Calculated properties

[GGA-PBEsol] cubic dimagnesium silicide in Fm-3m, No. 225 (remark: without LO-TO splitting): highest optical phonon frequency at Γ = 282 cm^-1 [observed: highest zone-centre phonon 266.9 cm⁻¹ (300 K, infrared-active TO mode)]
[PET-MAD-S 1.6 (machine-learned potential)] trigonal SrPbMgH6 in P3m1, No. 156 (remark: without LO-TO splitting): highest optical phonon frequency at Γ = 1355 cm^-1
[MACE-MPA-0 (machine-learned potential)] rhombohedral Ba2OsBiO6 in R-3, No. 148 (remark: without LO-TO splitting): highest optical phonon frequency at Γ = 664 cm^-1
[GGA-PBEsol] monoclinic Na2YAsO4 in P2/m, No. 10 (remark: without LO-TO splitting): highest optical phonon frequency at Γ = 507 cm^-1
[HSE06] B1 thallium monochloride, -1% isotropic strain within the (110) plane (remark: without LO-TO splitting): highest optical phonon frequency at Γ = 71 cm^-1 [observed: unstrained TlCl (Pm-3m): zone-centre TO phonon 63 cm⁻¹ (infrared reflectivity oscillator fit)]
[SevenNet-l3i5 (machine-learned potential)] tetragonal ScPt6Ag in P4/mmm, No. 123 (remark: without LO-TO splitting): highest optical phonon frequency at Γ = 216 cm^-1
[PET-OMat-S (machine-learned potential)] trigonal Ag2PdSn in P3m1, No. 156 (remark: without LO-TO splitting): highest optical phonon frequency at Γ = 185 cm^-1
[PET-MAD-S 1.6 (machine-learned potential)] BaCaMg4Bi4 in Cmme (remark: without LO-TO splitting): highest optical phonon frequency at Γ = 292 cm^-1
[GGA-PBEsol] trigonal RbKGeF6 in P312, No. 149 (remark: without LO-TO splitting): highest optical phonon frequency at Γ = 573 cm^-1
[HSE06+D3] orthorhombic carbon dioxide in Pnma, No. 62, at 3 GPa (remark: without LO-TO splitting): highest optical phonon frequency at Γ = 2497 cm^-1 [observed: CO2 (alpha-CO2 (cubic), Pa-3): highest zone-centre phonon 2344 cm⁻¹ (film, 65 K, infrared transmission spectroscopy)]
[HSE06] tetragonal Nb2In in I4/mmm, No. 139 (remark: without LO-TO splitting): highest optical phonon frequency at Γ = 220 cm^-1
[PET-OMat-S (machine-learned potential)] trigonal Zn4TaNbO9 in P3c1, No. 158 (remark: without LO-TO splitting): highest optical phonon frequency at Γ = 776 cm^-1
[SevenNet-0+D3(BJ) (machine-learned potential)] TaI3Br in C2/m (remark: without LO-TO splitting): highest optical phonon frequency at Γ = 210 cm^-1
[GFN1-xTB (tight binding)] Mo2SSe3 in P3m1, -1.5% biaxial strain in the (0001) plane (remark: doubtful: it relaxed to a cell whose proportions differ from the given one's by over 8%; without LO-TO splitting): highest optical phonon frequency at Γ = 366 cm^-1
[PET-OMat-S (machine-learned potential)] trigonal Rb3BiAs6Se12 in P-3, No. 147 (remark: without LO-TO splitting): highest optical phonon frequency at Γ = 272 cm^-1
[GGA-PBEsol] orthorhombic Y2CoRu2 in Immm, No. 71 (remark: without LO-TO splitting): highest optical phonon frequency at Γ = 254 cm^-1